Calculated properties

## Ga7P3Bi2Sb2 (R3m)
PET-OMat-S (machine-learned potential) results
ΔH_f: -0.11 eV per atom

## InAlPSb (Pmm2), on the lattice of InAlAsSb
DFT-HSE06 results
calculated lowest direct band-gap energy E_dir: 0.758 eV

## rhombohedral ordered Cd₀.₄Hg₀.₂Zn₀.₄Se (R3m, #160)
DFT-r2SCAN results
remark: doubtful
lattice contribution to the thermal conductivity normal to the c axis at 300 K: 2.029 W/(m·K)
c-axis phonon thermal conductivity κ_ph at T = 300 K: 0.771 W/(m·K)
mean κ_lat of the monoisotopic crystal at T = 300 K: 1.635 W/(m·K)

## cubic TiPd₃Si₈ (Pm3̄m, #221)
AM05 results
ΔH_f: -0.21 eV per atom

## cubic ordered Mg₀.₅Zn₀.₅In₂O₄ (F4̄3m, #216), under uniaxial strain of -0.75% in the [111] direction
PET-OMAD-S (machine-learned potential) results
average volume per atom: 12.7 Å3/atom

## orthorhombic Sn₃ZnO₄ (Amm2, #38)
DFT (LDA) results
calculated lowest direct band-gap energy E_dir: 1.942 eV

## tetragonal Ti₃Pt₄ (I4/mmm, #139), under uniaxial strain of -0.8% in the [100] direction
DFT-PBEsol results
average volume per atom: 15.5 Å3/atom

## rhombohedral NaIBr₂ (R3̄m, #166)
SevenNet-l3i5 (machine-learned potential) results
lowest Γ-point phonon frequency excluding acoustic modes (imaginary reported as negative): 53.23 cm-1

## tetragonal LuTaO₄ (I4₁/a, #88)
HLE17 results
calculated electronic band gap: 4.52 eV

## orthorhombic ordered AlP₀.₅As₀.₂₅Sb₀.₂₅ (Pmm2, #25), at 1.5 gigapascals
GFN1-xTB (tight binding) results
average volume per atom: 21.7 Å3/atom

## orthorhombic Ga₃SbN₂ (Cmc2₁, #36)
DFT-HSE06 results
average volume per atom: 15.6 Å3/atom

## orthorhombic SnO (Pmn2₁, #31), (001) biaxial strain, ε_∥ = +2%, ε_⊥ = 0
DFT (LDA) results
remark: doubtful: it relaxed to a cell whose proportions differ from the given one's by over 8%
calculated electronic band gap: 1.28 eV
observed: unstrained SnO (P4/nmm): band gap = 0.7 eV

## Al5As4Sb (I-4)
DFT-PBEsol results
transverse wave speed c_T in a polycrystalline solid: 3.097 km s⁻¹
elastic Debye temperature θ_D: 355.3 K

## xenotime-type LuPO₄, at 8 gigapascals
optB88-vdW results
calculated lowest direct band-gap energy E_dir: 6.332 eV
observed: LuPO4 (I41/amd) at ambient pressure: optical gap = 8.6 eV (host exciton creation energy)

## rhombohedral Ga₅Al₂As₄Sb₃ (R3m, #160)
HSE12s results
average volume per atom: 25.4 Å3/atom

## hexagonal Ti₃MoN₄ (P6̄m2, #187)
LAK results
ΔH_f: -1.31 eV per atom